Calculated properties

Ca8Zn3Ag (P422) by r2SCAN+SOC → volume 31 Å³/atom
SiBiTe3 (P-31m) by HSE06+D3 → volume 34 Å³/atom
Au4Zr2Se3S3 (Cm) by PBEsol0+SOC → volume 25 Å³/atom
K2SeS (P6_3mc), (0001) biaxial strain, ε = +1.5% by DFT (LDA) → volume 29 Å³/atom
w-BN (P63mc), +2.4% uniaxial strain along [11-20] by DFT-PBEsol → volume 6 Å³/atom [measured: unstrained BN (F-43m): volume = 5.91 Å³/atom (diffraction)]
Cu2MgSnS2Se2 (C2) by DFT-r2SCAN → volume 22 Å³/atom
NaNbO3 (sodium niobium oxide) (P4mm) by SCAN → volume 13 Å³/atom [measured: NaNbO3 (Pbcm): volume = 11.88 Å³/atom (diffraction)]
Rb2PdTe2 (Immm) by DFT-PBEsol → volume 34 Å³/atom